Simulation summary

formula, symmetry, system, functional, remark, result, experiment
cubic InPt4Gd, "F-43m, No. 216", +1.5% biaxial strain in the (001) plane, DFT (PBEsol), -, N(E) within ~0.2 eV of E_F 0.570 states/eV per atom; near-E_F spin polarization -1.58 %; largest local spin magnetic moment μ_spin 6.914 Bohr magnetons; energy relative to the unstrained structure 5.064 meV/atom; average in-plane stress (tensile positive) 2.926 GPa, -
MgZrTiO5, Amm2, +3% shear strain between [100] and [010], r2SCAN meta-GGA, doubtful, m_e* 2.95 m0, -
orthorhombic HfLaNO2, "Pmma, No. 51", -, DFT (PBE), -, volume per atom 14.3 Å3/atom, -
tetragonal CaF2, "P4_2/mnm, No. 136", "+3.6% biaxial strain in the (001) plane, other dimensions held", DFT (PBE), -, minimum optical phonon frequency ω_min at the Γ point (imaginary modes negative) 89.90 cm⁻¹; one-third of the trace of the high-frequency dielectric tensor 2.031; zero-frequency electronic refractive index (directional average) 1.425; birefringence Δn (n_e − n_o) 0.034, "CaF2 (Fm-3m): size of the birefringence 0.0025 (evaporated film, from columnar microstructure, optic axis normal to film); unstrained CaF2 (Fm-3m): electronic permittivity 2.02 (295 K, infrared reflectivity), refractive index 1.4338 (polycrystal, at 589 nm, 297 K, hot-pressed, 99.998% dense, spectrometer)"
rhombohedral ZnSiO3, "R32, No. 155", "+3.6% uniaxial strain along [0001], other dimensions held", HSE06@PBE, -, theoretical bandgap 4.58 eV, -
monoclinic PtTi3Si4, "P2_1/m, No. 11", -, DFT (PBE), -, E_f -0.62 eV/atom, -
trigonal MgSnSeTe, "P3m1, No. 156", -, PW91, -, directionally averaged hole effective mass (harmonic mean) 0.217 m0, -
monoclinic CuLiO, "C2/c, No. 15", at 2.5 GPa, DFT (PBEsol), -, volume per atom 10.8 Å3/atom, CuLiO (I4/mmm) at ambient pressure: volume 11.50 Å³/atom (diffraction)